{"formula": "LuOBr", "sg": "P4/nmm", "xc": "r²SCAN+rVV10", "volume [Å3/atom]": 19, "lab value": "volume = 19.73 Å³/atom (293 K, diffraction)"}
{"formula": "Cs2LiTaO4", "sg": "Pca21", "xc": "PBE0", "ΔH_f [eV per atom]": -2.4}
{"formula": "CaCo3Ti4O12", "sg": "Im-3", "xc": "r²SCAN+U", "remark": "the magnetic order is undecided", "magnetization M [Bohr magnetons per atom]": 0.5}
{"formula": "ZrSrTe2", "sg": "P6_3/mmc", "xc": "r²SCAN+rVV10", "B_0 [GPa]": 61}
{"formula": "YSr2N2", "sg": "R-3m", "xc": "r2SCAN meta-GGA", "magnetization M [Bohr magnetons per atom]": 0.0}
{"formula": "Tl4Ni3PdO14", "sg": "R-3m", "case": "(11-20) surface, no spin", "xc": "r²SCAN+U", "γ_surf [J m⁻²]": 1.4}
{"formula": "As2TeS2", "sg": "P2_1", "xc": "HSE06 hybrid DFT", "calculated min. direct gap [eV]": 2.11, "calculated energy gap including spin-orbit interaction [eV]": 1.98}
{"formula": "SrGe2O5", "sg": "Pnma", "xc": "r2SCAN meta-GGA", "ΔH_f [eV per atom]": -2.2}
{"formula": "BeZnTe2", "sg": "I-42d", "xc": "HSEsol", "magnetization M [Bohr magnetons per atom]": 0.0}
{"formula": "TaCOF7", "sg": "Cm", "xc": "HSE06 hybrid DFT", "calculated min. direct gap [eV]": 8.21}
{"formula": "TlAlSiO4", "sg": "R3c", "xc": "r2SCAN meta-GGA", "B_0 [GPa]": 30}
{"formula": "Nb2TaLiNa2O6(0001) slab", "sg": "P6_3/mmc", "xc": "r2SCAN meta-GGA", "valence band maximum below the vacuum level [eV]": 1.2}